First-principles data

According to HSE06, tetragonal AgInCl₄ [I4̄, #82] (at 3 GPa) has a computed energy gap of 3.84 eV.
According to PBEsol+D3(BJ), monoclinic InGaNAs [Pm, #6] has a computed energy gap of 0.00 eV.
According to WC, hexagonal NbRuPd [P6₃/mmc, #194] has a computed energy gap of 0.00 eV.
According to HSE06, tetragonal ordered BeS₀.₅Se₀.₅ [P4̄m2, #115] (at 4.5 GPa) has a computed energy gap of 3.27 eV.
According to HSE06, GaAl3N3As [P3m1] (-2.4% biaxial strain in the (0001) plane) has a computed energy gap of 0.00 eV.
According to WC, tetragonal ordered SrS₀.₅Te₀.₅ [P4/mmm, #123] (on the lattice of Ba2STe) has a computed energy gap of 2.16 eV.
According to LDA, TaWMoRu [F-43m] has a computed energy gap of 0.00 eV.
According to LDA+SOC, delta1-MoN (+1.2% shear strain between [11-20] and [0001]) has a computed energy gap of 0.00 eV. As measured, unstrained MoN (hexagonal, ordered, P63mc) has a band gap of 0 eV (a metal, no gap).
At the vdW-DF3-opt1 level, triclinic AuPSe₂ [P1, #1] shows a computed energy gap of 0.00 eV.
According to rSCAN, cubic HfAuGa [F4̄3m, #216] (+1% biaxial strain in the (001) plane) has a computed energy gap of 0.60 eV.
At the HSE12 level, monoclinic HfSn₂Se₆ [C2/m, #12] (on the lattice of TiSn2Se6) shows a computed energy gap of 0.97 eV.
According to HSE06+D3(BJ), SiP [P-3m1] (+1% biaxial strain in the (0001) plane) has a computed energy gap of 0.99 eV. As measured, unstrained SiP (Cmc21) has a band gap of 1.71 eV.